DFT results

- HfTiSe4 (C2/c): BEEF-vdW (remark: doubtful: it includes the strain energy of another functional's geometry) E$_{form}$ -1.2 eV per atom
- Pu-In compound PuIn (No. 123): PBEsol+D3(BJ)-ATM volume per atom 22 Å3/atom
- C$_{4}$H$_{7}$BrINS$_{2}$ (No. 9), at 12 GPa: rVV10 volume per atom 10 Å3/atom [experimental value: C4H7BrINS2 (Cc) at ambient pressure: volume 14.56 Å³/atom (293 K, diffraction)]
- GeHf4C4Sn (I-4): GGA-PBEsol effective mass of electrons 0.64 m₀
- RbGaHf2O6 (P4/mmm), at 7.5 GPa: r²SCAN calculated energy band gap 2.3 eV
- Cu$_{3}$VSSe$_{3}$ (No. 160): GGA-PBEsol volume per atom 20 Å3/atom
- Hf-Pt-Mn compound Hf$_{2}$Pt$_{3}$Mn$_{3}$ (No. 47): MACE-MPA-0 (machine-learned potential) Voigt–Reuss–Hill shear modulus 78.62 GPa, Young's modulus (Voigt–Reuss–Hill average) 206.4 GPa, polycrystalline Poisson's ratio ν (Hill average) 0.313, speed of sound (longitudinal, polycrystalline) 4.425 km s⁻¹, transverse sound velocity v$_{t}$ of the polycrystalline aggregate 2.310 km s⁻¹, Debye characteristic temperature from elastic data 308.0 K
- cadmium zirconium oxide (CdZr$_{3}$O) (No. 63), on the lattice of MgZr3O: r²SCAN mean distance to the closest neighbouring atom 2.427 Å, mean bond length between the Cd site and its 11 nearest neighbours 3.121 Å
- Pt4MgGa5 (Cm), -1% uniaxial strain along [001]: r²SCAN DOS within ~0.2 eV of E$_{F}$ 0.240 states/eV per atom, energy relative to the unstrained structure 0.710 meV/atom, applied uniaxial stress (σ > 0 for tension) -1.286 GPa
- Li$_{5}$NBr$_{2}$ (No. 71), -1.5% biaxial strain in the (001) plane: DD-RSH-CAM calculated energy band gap 4.5 eV
- gallium aluminum oxide (Ga$_{2}$Al$_{3}$O$_{8}$) (No. 12): r²SCAN cell parameter a 9.745 Å, b-axis lattice constant 5.712 Å, c lattice constant 4.898 Å, ρ$_{calc}$ 4.569 g/cc, mean distance to the closest neighbouring atom 1.859 Å, interaxial angle β in the conventional cell 111.8 °
- KCNS (Pbcm), +2% uniaxial strain along [100]: GGA-PBEsol min. optical phonon freq. at Γ (imag. as negative) 61.43 cm^-1, average ε$_{∞}$ 2.941, isotropically averaged refractive index n(λ → ∞) 1.715 [experimental value: unstrained KCNS (Pbcm): refractive index 1.66 (at 589 nm)]
- Li2SiO3 (Cmc21), +2.4% uniaxial strain along [010]: GGA-PBEsol cell parameter a 9.344 Å, b-axis lattice constant 5.512 Å, c lattice constant 4.637 Å, ρ$_{calc}$ 2.502 g/cc, mean distance to the closest neighbouring atom 1.730 Å, minimum distance from O to its nearest neighbors 1.607 Å [experimental value: Li2SiO3 (Cmc21): a = 9.394, b = 5.404, c = 4.649 Å (298 K, diffraction, on the paper's own axes); unstrained Li2SiO3 (Cmc21): density 2.52 g/cm³ (298 K)]
- V-Zn-Ag compound VZn$_{5}$Ag$_{2}$ (No. 139): r²SCAN DOS within ~0.2 eV of E$_{F}$ 0.326 states/eV per atom, spin polarisation of the electronic states near the Fermi level -48.74 %, largest local spin magnetic moment μ$_{spin}$ 1.314 μ_B
- zirconium nickel silicide (ZrNiSi$_{3}$) (No. 65): DFT-LDA DOS within ~0.2 eV of E$_{F}$ 0.209 states/eV per atom
- scheelite-type PbWO4 (I41/a), +1% uniaxial strain along [001]: DFT-LDA effective mass of electrons 0.92 m₀